First-principles data

r2SCAN predicts that ilmenite-type ZnTiO3 (space group R-3) has a rms displacement at 298 K (Zn, c) of 0.086 Å, a rms displacement at 298 K (Zn, perpendicular to c) of 0.078 Å, a rms displacement at 298 K (Ti, c) of 0.069 Å, a rms displacement at 298 K (Ti, perpendicular to c) of 0.066 Å, a rms displacement at 298 K (O, c) of 0.081 Å and a rms displacement at 298 K (O, perpendicular to c) of 0.074 Å. r2SCAN predicts that Al1 Mg1 O4 Sc1 (space group #160) has a powder d of 0.74 pm/V, a largest d with pump and harmonic polarised alike of 0.98 pm/V and a Miller ratio of 0.053 pm/V. r2SCAN gives Cu3 O8 P2 (space group #2) (at 600 K) a lattice thermal conductivity of 2.8 W/(m K), an isotopically pure lattice thermal conductivity of 2.8 W/(m K), a lattice thermal conductivity in 100 nm grains of 2.4 W/(m K), a lattice thermal diffusivity of 0.84 mm²/s, an isochoric heat capacity of 3.32 MJ/(m³ K) and a heat capacity weighted anharmonic linewidth percent of frequency of 4.4. r2SCAN+U gives CaFeSn2O6 (space group P42/nmc) a mean on site force constant (Ca) of 118 N/m, a mean on site force constant (Fe) of 159 N/m, a mean on site force constant (Sn) of 417 N/m and a mean on site force constant (O) of 200 N/m. r2SCAN predicts that Ru1 Si2 (space group #64) (at 300 K) has a median free path (heat carriers) of 65 nm, a median speed (heat carriers) of 4.1 km/s and a median lifetime (heat carriers) of 15 ps. r2SCAN predicts that half-Heusler TiNiSn (space group #216) has a highest phonon frequency of 290 cm-1, a highest longitudinal phonon frequency at gamma of 290 cm-1, a mean phonon frequency of 197 cm-1, a Debye temperature of the mean phonon frequency of 378 K, a widest phonon gap of 30 cm-1 and a zero point energy of 36.7 meV/atom. As measured, it has a Debye temperature of 417 K (calorimetric, low-temperature specific heat). r2SCAN predicts that Ag1 F2 O6 S2 (space group #14) (remark: without LO-TO splitting) has a highest zone-center phonon frequency of 1339 cm⁻¹. r2SCAN + SOC gives CB electrons in Ag2 Cd1 S1 Se3 Sn1 (space group #8) (remark: The undoped crystal's own electrons and holes change the coefficient by 10 μV/K or more up to 10¹⁸ per cm³ at 600 K and up to 10¹⁹ at 900 K, and the second set's often at heavier doping and lower temperature too. Those values hang on the gap, and on giving electrons and holes the same relaxation time. r2SCAN usually makes a gap too narrow. HSE06 gives these bands a gap of 0.81 eV) a Seebeck coefficient at 300 K (doping 1e+18 per cm³) of -170 μV/K and a Seebeck coefficient at 300 K (doping 1e+19 per cm³) of -60 μV/K.